Calculated properties

Fr₂UCl₆ (#164) was studied in r2SCAN+U, where its volume per atom equals 35 A^3/atom. Within r²SCAN, ZrCuGa₂ (#63) is found to have a volume per atom of 16 A^3/atom. Y3MnAl3Si2 (P-62m) was studied in r²SCAN, where its volume per atom equals 19 A^3/atom. Within r²SCAN, VCrRuGa (#216) is found to have a volume per atom of 13 A^3/atom. Within r²SCAN, ScFeCoP2 (I-4m2) is found to have a volume per atom of 12 A^3/atom. Bi₅O₂S₅ (#12) was studied in r²SCAN, where its volume per atom equals 23 A^3/atom. Within r²SCAN, YRhPt₂Si₂ (#164) is found to have a volume per atom of 17 A^3/atom. Sr₂Ni₅B₄ (#12) was studied in r²SCAN, where its volume per atom equals 13 A^3/atom. FrCrBr₃ (#12) was studied in r2SCAN+U+rVV10, where its volume per atom equals 32 A^3/atom. Zr₄Cr₂Ge₅ (#72) was studied in r²SCAN, where its volume per atom equals 18 A^3/atom. Within r²SCAN, Nb2Ga5 (P4/mbm) is found to have a volume per atom of 17 A^3/atom. Within r²SCAN, NiZrSe₂ (#10) is found to have a volume per atom of 19 A^3/atom. struvite-(K) (KMgPO₄·6H₂O) was studied in r2SCAN+rVV10, where its volume per atom equals 9 A^3/atom. Experimentally, it has a volume of 9.47 Å³/atom (diffraction). Within r2SCAN+U+rVV10, Fe2O(SO4)2·7H2O (P-1) is found to have a volume per atom of 9 A^3/atom. Experiment gives it a volume of 10.00 Å³/atom (296 K, diffraction). BaIr₂AsP (#107) was studied in r²SCAN, where its volume per atom equals 21 A^3/atom. YbOCl (R-3m) was studied in r2SCAN+rVV10, where its volume per atom equals 18 A^3/atom. Pd₂Pt₅Al (#55) was studied in r²SCAN, where its volume per atom equals 15 A^3/atom. Within r2SCAN+U, LaCrReO6 (P-31c) is found to have a volume per atom of 13 A^3/atom. Within r²SCAN, Bi4V2O11 (P1) is found to have a volume per atom of 18 A^3/atom. Within r²SCAN, Ca₂GeO₄ (#14) is found to have a volume per atom of 13 A^3/atom. Experiment gives Ca2GeO4 (Pnma) a volume of 14.46 Å³/atom (295 K, diffraction). Within r²SCAN, Ba2Ag3Sn (Fmmm) is found to have a volume per atom of 32 A^3/atom. Sc₄RuAg (#123) was studied in r²SCAN, where its volume per atom equals 21 A^3/atom. Within r²SCAN, beta-AgVO3 (C2/m) is found to have a volume per atom of 13 A^3/atom. Measurements on AgVO3 (C2/c) find a volume of 14.08 Å³/atom (diffraction). Within r2SCAN+rVV10, TaWSe4 (P-6m2) is found to have a volume per atom of 21 A^3/atom. K₂VCl₄F (#123) was studied in r2SCAN+U+rVV10, where its volume per atom equals 25 A^3/atom. Within r²SCAN, YSc6Zr3 (P21/m) is found to have a volume per atom of 25 A^3/atom. Within r2SCAN+U, RaMnF₅ (#19) is found to have a volume per atom of 15 A^3/atom. Tb6Br7 (C2/m) was studied in r2SCAN+rVV10, where its volume per atom equals 30 A^3/atom. Measurements on it find a volume of 29.15 Å³/atom (diffraction). Within r²SCAN, YCoGa₃ (#221) is found to have a volume per atom of 17 A^3/atom. Within r²SCAN, Y₄Ag₃In (#166) is found to have a volume per atom of 25 A^3/atom. Within r²SCAN, Ba3Sn2Ge2 (Immm) is found to have a volume per atom of 35 A^3/atom. MgTi₂Ir₂CuGa₂ (#115) was studied in r²SCAN, where its volume per atom equals 14 A^3/atom.